C10H5FN2 (P-1): calculated and measured properties

Volume
- calculated, HSE06+D3(BJ): 11.24 Å³/atom
- calculated, r2SCAN+D3(BJ): 10.97 Å³/atom
- calculated, rVV10: 10.96 Å³/atom
- calculated, r2SCAN+rVV10: 10.85 Å³/atom
- calculated, DFT (LDA): 10.07 Å³/atom
- measured: 11.77 Å³/atom (293 K, diffraction)